{"compound": "ZnCd₃Te₄", "space_group": "Amm2", "system": "-1.5% uniaxial strain parallel to [100]", "method": "GGA-PBEsol", "theoretical band gap [eV]": 0.61}
{"compound": "Pb2ZnO3", "space_group": "Immm", "method": "AM05", "theoretical band gap [eV]": 0.70}
{"compound": "MgBi4O8", "space_group": "P-1", "system": "-1% biaxial strain in the (001) plane", "method": "HSE", "theoretical band gap [eV]": 2.02}
{"compound": "chalcopyrite CdSiAs₂", "method": "HSE", "theoretical band gap [eV]": 1.44, "experimental value": "band gap = 1.55 eV (chalcopyrite, 298 K, direct)"}
{"compound": "AlScCO", "space_group": "R-3m", "method": "RS-DDH", "theoretical band gap [eV]": 1.18}
{"compound": "Ga₂InAl₂As₅", "space_group": "Cm", "method": "TASK", "theoretical band gap [eV]": 1.84}
{"compound": "CsRbV2N4", "space_group": "F-43m", "method": "SCAN", "theoretical band gap [eV]": 0.75}
{"compound": "WZnBa₂O₆", "space_group": "Fm-3m", "system": "(110) in-plane biaxial strain of +3.6%, no out-of-plane cell relaxation", "method": "BLYP", "theoretical band gap [eV]": 2.68}
{"compound": "NbZrAs", "space_group": "I4/mmm", "system": "(001) in-plane biaxial strain of +0.8%", "method": "HSE", "theoretical band gap [eV]": 0.00}
{"compound": "Ga₂MgGeN₄", "space_group": "Pm", "method": "HSE", "theoretical band gap [eV]": 2.91}
{"compound": "ScAl2N3", "space_group": "P-6m2", "method": "AM05", "theoretical band gap [eV]": 2.35}
{"compound": "PdV", "space_group": "Pmma", "system": "+0.75% uniaxial strain parallel to [100]", "method": "optPBE-vdW", "theoretical band gap [eV]": 0.00}
{"compound": "Ge₂SeS", "space_group": "Pmc2₁", "method": "DFT-LDA", "remark": "doubtful: it relaxed to a cell whose proportions differ from the given one's by over 8%", "theoretical band gap [eV]": 0.55, "experimental value": "Ge2SeS (alloy, Pnma): band gap = 1.38 eV (polarised absorption and photoreflectance)"}
{"compound": "Ir₂Co₂Sb₄TeSe₃", "space_group": "P1", "method": "revPBE0", "theoretical band gap [eV]": 2.07}
{"compound": "YAgSSe", "space_group": "R3m", "method": "HSE", "theoretical band gap [eV]": 2.71}
{"compound": "NiCu₂Ir₂", "space_group": "R-3m", "system": "lattice fixed to that of Ir₂Cu₂Pd", "method": "AM05", "theoretical band gap [eV]": 0.00}